NaGaGeO4 (space group I-4, tetragonal) by DFT-LDA (remark: doubtful: it relaxed to a cell whose proportions differ from the given one's by over 8%; without LO-TO splitting) → highest optical phonon frequency at Γ 796 1/cm
ordered Mg0.25Hg0.5Zn0.25Te0.5S0.5 (space group Fmm2, orthorhombic) by HSE → theoretical bandgap 0.94 eV
Ba2TiSnO6 (space group Fm-3m, cubic) by DD-PBE0 → theoretical Eg (direct) 5.012 eV
Na2PoI6 (space group I4/m) by HSE → theoretical Eg (direct) 2.759 eV
SrAg2GaZn (space group Imm2, orthorhombic) by r²SCAN → E_form -0.26 eV atom⁻¹
PtCu2Al3 (space group Cmmm, orthorhombic) by SCAN → DOS within ~0.2 eV of EF 0.236 states/eV per atom
CaTiF6 (calcium hexafluorotitanate) (space group Fm-3m, cubic) by GGA-PBEsol → bulk modulus B0 63 GPa; vs expt.: bulk modulus 29 GPa (powder, 295 K, high-pressure X-ray diffraction)
Cs2ZnI3Cl (space group Immm, orthorhombic) by r²SCAN+D4 → average volume per atom 40.3 A^3/atom
ZrTa (space group P4/nmm, tetragonal) by r²SCAN+D3(BJ)-ATM → DOS within ~0.2 eV of EF 1.241 states/eV per atom, mean Fermi velocity ⟨vF⟩ 4.060 10⁵ m/s, Drude plasma energy ħω_p averaged over directions 5.686 eV, in-plane Drude plasma frequency 6.197 eV, Drude plasma frequency for light polarized along c 4.495 eV, ρ0λ averaged over transport directions 7.253 10⁻¹⁶ Ω m²
CaSnSe2 (space group R-3m, rhombohedral), keeping the SrSnSe2 lattice by BEEF-vdW → theoretical Eg (direct) 1.127 eV
Rb2KTlBr4 (space group P2/m) by GGA-PBEsol → ΘD (elastic) 133.3 K
Fe2Ni3Pt (space group P4/mmm) by GGA-PBEsol → DOS within ~0.2 eV of EF 1.065 states/eV per atom, near-EF spin polarization -52.48 %, shear modulus (VRH average) 97.69 GPa, Young's modulus (Voigt–Reuss–Hill average) 256.2 GPa, C11 403.6 GPa, C12 102.1 GPa
B3 aluminum antimonide, +1% equibiaxial strain in (111) by PET-OMat-S+D3(BJ) (machine-learned potential) → E_strain 2.113 meV per atom, average in-plane normal stress (+ tensile, − compressive) 1.132 GPa
CsBiSTe (space group R3m, rhombohedral) by HSE → theoretical bandgap 1.95 eV
orthorhombic zinc germanium nitride, -1% strain applied along the [100] axis by GGA-PBEsol → theoretical bandgap 1.80 eV; vs expt.: unstrained ZnGeN2 (orthorhombic, Pna21): band gap 3.3 eV (direct)
Cs2SrPb2Se4 (space group C2/m, monoclinic), -1.5% equibiaxial strain in (001) by vdW-DF-cx → theoretical Eg (direct) 1.125 eV
Nd2Ir3Pt (space group R-3m) by GGA-PBEsol → E_form -0.79 eV atom⁻¹
VNb2 (space group Cmmm, orthorhombic) by r²SCAN (remark: without LO-TO splitting) → highest optical phonon frequency at Γ 237 1/cm
ordered Sr0.5Ca0.5Br2 (space group Cmmm, orthorhombic), keeping the SrCaCl4 lattice by r²SCAN (remark: without LO-TO splitting) → highest optical phonon frequency at Γ 275 1/cm
NbMo5Ir2 (space group P-4m2, tetragonal) by GGA-PBEsol → bulk modulus B0 293 GPa
CeSnO4 (space group P4/mmm, tetragonal), -3% equibiaxial strain in (001) by HSE → theoretical Eg (direct) 2.737 eV, E_strain 35.41 meV per atom, average in-plane normal stress (+ tensile, − compressive) -16.41 GPa
Cd5MgSSe5 (space group R3, rhombohedral) by r²SCAN (remark: without LO-TO splitting) → highest optical phonon frequency at Γ 282 1/cm
ScCuTe2 (space group P-42_1m, tetragonal) by SCAN0 → theoretical bandgap 1.71 eV
Y2RhNi (space group P4/mmm, tetragonal) by HSE (remark: without LO-TO splitting) → highest optical phonon frequency at Γ 208 1/cm
Cu2CdSiS4 (space group I-42m) by GGA-PBEsol → ΘD (elastic) 333.3 K
NbAg4 (space group I4/m, tetragonal), -2% equibiaxial strain in (001) by r²SCAN → lowest Γ-point phonon frequency excluding acoustic modes (imaginary reported as negative) 115.4 1/cm
rock-salt hafnium carbide, +2% equibiaxial strain in (111) by GGA-PBEsol → theoretical bandgap 0.00 eV
ordered Zr0.5Ti0.5O2 (space group C2, monoclinic), -3% equibiaxial strain in (001) by r²SCAN → E_strain 15.57 meV per atom, average in-plane normal stress (+ tensile, − compressive) -6.521 GPa
Ag8CuNi (space group Cmmm, orthorhombic) by DFT-LDA → DOS within ~0.2 eV of EF 0.320 states/eV per atom
ZnInGaTe3S (space group P1, triclinic) by HSE → average distance between S and its 3 nearest neighbours 2.409 angstrom
CuAu-ordered copper indium sulfide, +1% (001) biaxial strain, out-of-plane dimension fixed by r²SCAN → lowest Γ-point phonon frequency excluding acoustic modes (imaginary reported as negative) 67.38 1/cm
HfV2Rh9 (space group P-3m1, trigonal) by r²SCAN+SOC → average volume per atom 14.0 A^3/atom